Computed values

According to PBE+D3(BJ), Mo2Se3Te [P3m1] (-1% biaxial strain in the (0001) plane) has a cell parameter a of 3.298 Å, a c-axis lattice parameter of 13.02 Å, a mass per unit volume of 7.536 g/cm^3, an avg. NN distance r_NN of 2.556 Å, a d_min(Te–first shell) of 2.700 Å and a distance from Te to its farthest first-shell neighbor of 2.700 Å.

According to rVV10, FeOCl [P2/c] has a d_min(Cl–first shell) of 2.369 Å and a distance from Cl to its farthest first-shell neighbor of 2.369 Å.

At the PET-OMAD-S (machine-learned potential) level, TaVMoC2 [R3m] shows an atomic volume of 11.2 Å³/atom.

At the PBEsol level, Ca2CoAg [P4/mmm] (-2% biaxial strain in the (001) plane) (remark: doubtful) shows a N(E) within ~0.2 eV of E_F of 0.736 states/eV per atom and an electron spin polarization in an energy window around E_F of -30.41 %.

According to PET-MAD-S 1.6 (machine-learned potential), rutile-type ZrO2 [P4_2/mnm] has an atomic volume of 12.9 Å³/atom. Experimentally, ZrO2 (P21/c) has a volume of 11.72 Å³/atom (diffraction).

According to r2SCAN, TaW2N3 [R32] has a formation energy from the elements of -0.56 eV atom⁻¹.

At the rev-vdW-DF2 level, CoTe2 [Pa-3] shows a mass per unit volume of 8.418 g/cm^3, an avg. NN distance r_NN of 2.587 Å, a cell parameter a of 6.282 Å and a min. NN distance for Co of 2.587 Å. In experiments on it, a = 6.318 Å (pyrite, synthesized under high pressure). In experiments on CoTe2 (marcasite, Pnnm), the density is 8 g/cm³ (from X-ray cell).

At the SevenNet-l3i5 (machine-learned potential) level, NiCoB2 [P2_1/m] shows a softest optical mode frequency at q = 0 (negative if unstable) of 155.9 cm-1.

According to MACE-MPA-0 (machine-learned potential), In3As2Sb [Cm] (Cm order with 44% unlike pairs) has an atomic volume of 31.8 Å³/atom.

According to PET-OMat-S (machine-learned potential), RuTl2 [I4_1/amd] has a formation energy from the elements of 0.52 eV atom⁻¹.

At the r2SCAN level, Nb3Mo3PtAl [R3] (-1% uniaxial strain along [0001]) shows a calculated electronic band gap of 0.00 eV.

At the LDA level, fluorite-type CoSi2 (+2% biaxial strain in the (001) plane) shows an atomic volume of 12.5 Å³/atom. Measurements on unstrained CoSi2 (Fm-3m) find a volume of 12.87 Å³/atom (diffraction).

At the LDA level, Ge2V2Te5 [P-3m1] (remark: doubtful: it includes the strain energy of another functional's geometry) shows a formation energy from the elements of 0.00 eV atom⁻¹.

At the MACE-MPA-0 (machine-learned potential) level, cubic perovskite CdZrO3 shows a formation energy from the elements of -2.24 eV atom⁻¹.

According to PET-OMAD-S (machine-learned potential), Y2O3 [R-3c] has an atomic volume of 14.3 Å³/atom. When Y2O3 (Ia-3) is measured, the volume is 14.91 Å³/atom (diffraction).

According to PBEsol, SnGe3Si12 [Cm] has a d_min(Ge–first shell) of 2.377 Å and a distance from Ge to its farthest first-shell neighbor of 2.441 Å.

According to PBEsol, L12 Pd3Fe has a N(E) within ~0.2 eV of E_F of 0.851 states/eV per atom, an avg. Fermi velocity v_F of 3.052 10⁵ m/s, an electron spin polarization in an energy window around E_F of -44.15 % and a largest on-site spin moment of 3.311 μ_B. In the lab, it shows an ordered moment of 3 μB (for Fe, neutron diffraction).

According to PBEsol, Cu2CdGeTe4 [I-42m] (at 4 GPa) has an atomic volume of 26.4 Å³/atom.

According to LDA, Ba2BiTaO6 [Amm2] (remark: doubtful) has an average electron effective mass of 1.52 m_e.

According to PBE, GaAl2P2Sb [P3m1] has a bulk elastic modulus of 64 GPa.

According to PBE, WNb6 [Fmmm] (+1.2% uniaxial strain along [100]) has a N(E) within ~0.2 eV of E_F of 1.140 states/eV per atom.

According to r2SCAN0, vacancy-ordered double perovskite Cs2SnCl6 [Fm-3m] (on the lattice of Tl2SnCl6) has a calculated electronic band gap of 4.79 eV. As measured, unstrained Cs2SnCl6 (vacancy-ordered double perovskite, Fm-3m) has a band gap of 3.9 eV.

At the PET-OMat-S (machine-learned potential) level, MnFeCoNi9 [P4mm] shows an elastic constant C44 of 131.1 GPa, a Poisson's ratio (Voigt–Reuss–Hill average) of 0.276, a longitudinal sound velocity v_l (polycrystalline) of 5.845 km s⁻¹, a transverse elastic wave velocity in the polycrystal of 3.254 km s⁻¹ and a θ_D from the mean sound velocity of 484.4 K.

At the PBEsol level, tetragonal Ta5Si3 (+1% biaxial strain in the (110) plane) shows an atomic volume of 15.9 Å³/atom. Experiment gives unstrained Ta5Si3 (I4/mcm) a volume of 15.44 Å³/atom (diffraction).